crystal  space group  case  functional  remark  result  experiment
TaNb2Si2  #127  neutral Si vacancy, supercell size: 30 atoms, reference: pure elements  PBEsol  -  formation energy E_f 2.23 eV  -
W2Mo2GeSi7  #99  neutral W on the Mo site (next to 1 Ge and 9 Si), supercell size: 48 atoms, reference: pure elements  PET-OMat-S (machine-learned potential)  -  formation energy E_f 0.47 eV  -
BeZnS2  #122  Ga on the Zn site, 1 in every 8 substituted  LAK  doubtful  M_tot per cell 0.111 Bohr magnetons; highest spin magnetic moment among all atomic sites 0.041 Bohr magnetons  -
Zr2CoNiBi2  #115  -  MACE-MPA-0 (machine-learned potential)  -  θD from elastic constants 308.0 K  -
Mg6YSc3Co4  Cm  -  r2SCAN+rVV10  -  density of states within about 0.4 eV of the Fermi energy 0.716 states/eV per atom; mixing enthalpy with respect to Cmmm Mg3Y2Co2 and Cmmm Mg3Sc2Co2 11.62 meV per atom  -
Y3Zn2Al3  #63  -  MACE-MPA-0 (machine-learned potential)  -  shear modulus (VRH average) 40.39 GPa; aggregate Young's modulus Y (VRH) 98.81 GPa; ν (Hill average) 0.223; longitudinal sound velocity vl (polycrystalline) 5.009 km/s; transverse sound velocity vt of the polycrystalline aggregate 2.990 km/s; θD from elastic constants 351.7 K  -
TiIn2  Cmmm  (010) surface, 13.1 Å film  r²SCAN  -  density of states within about 0.2 eV of the Fermi energy 0.461 states/eV per atom  -
Tl2ZrBr6  C2/m  (110) surface, 11.9 Å film  HSE12  doubtful: the cells may differ in a second way, such as a distortion that only some of them made, so their differences needn't come from the stated change  EA 3.57 eV  -
Rb2NbCl6  Fm-3m  -  HSE03  doubtful: the average over energy may be far from the value at the Fermi level itself, and can even change the other way  density of states within about 0.4 eV of the Fermi energy 0.813 states/eV per atom  -
CdHgSSe  Pm  Bi substituting for Cd (site 1 of 2), 1 in 8  r2SCAN+SOC  doubtful: it includes the strain energy of another functional's geometry  substitution energy 2.29 eV  -
Ti6CoS2  #189  -  vdW-DF-cx  -  calculated band gap 0.00 eV  -
O3-lithium titanium disulfide  -  Br on the S site, 12.5% Br doping  rSCAN  -  density of states within about 0.4 eV of the Fermi energy 0.537 states/eV per atom  -
magnesium pyrovanadate (Mg2V2O7)  #12  (110) surface plane, thickness t = 10.1 Å  HSE06  -  EA 4.02 eV  -
ditantalum silicide (Ta2Si)  #62  (100) surface plane, thickness t = 13.4 Å  MS-PBEl  doubtful: it includes the strain energy of another functional's geometry  surface energy γ 3.30 J/m2  -
SrMnSn  #129  neutral Sn interstitial, supercell size: 24 atoms, reference: pure elements  r²SCAN  -  formation energy E_f 2.23 eV  -
hexagonal gallium sesquisulfide  -  Sb on the S site (site 1 of 3), 1 in every 18 substituted  HSE06  -  calculated largest spacing between adjacent energy levels near the Fermi level 0.877 eV; calculated HOMO-LUMO gap 0.504 eV; M_tot per cell 1 Bohr magnetons; highest spin magnetic moment among all atomic sites 0.295 Bohr magnetons  undoped Ga2S3 (α): optical gap 3.42 eV (77 K)
tantalum metal (Ta)  #223  -  PBEsol  -  V/N 18.1 Å³ per atom  Ta (P-421m): volume 18.41 Å³/atom (diffraction)
BaSrSi(110) surface  #216  thickness t = 5.5 Å  PBEsol  -  calculated smallest valence-to-conduction band gap at the same k-point 0.473 eV  -
HfPd2Ag(110) surface  #123  thickness t = 4.8 Å  N12  -  WF 3.93 eV  -
Ga2Se2Te  #109  -  PBEsol  -  shear modulus (VRH average) 16.13 GPa; aggregate Young's modulus Y (VRH) 39.37 GPa; C11 53.36 GPa; C12 12.93 GPa; C13 10.34 GPa; C33 39.89 GPa  -
In4S2Se3Te  #6  two-dimensional (2D) nanosheet, layer number N = 1  HSE06+D3  -  average nearest-neighbor distance ⟨dNN⟩ 2.567 Å; thickness between the outermost atoms 6.856 Å; lattice parameter a 3.929 Å; cell length b 6.956 Å  -
ZrTaN3  Pnma  Ru substituting for Ta, 1 in 8  r²SCAN  -  M_tot per cell 0.969 Bohr magnetons; highest spin magnetic moment among all atomic sites 0.436 Bohr magnetons  -
Pt4Ni  #87  -  TASK  -  magnetic moment 0.54 Bohr magnetons per atom  -
InSbTe3  #62  two-dimensional (2D) nanosheet, 4L  r2SCAN+rVV10+SOC  -  effective mass of electrons 0.32 m₀  -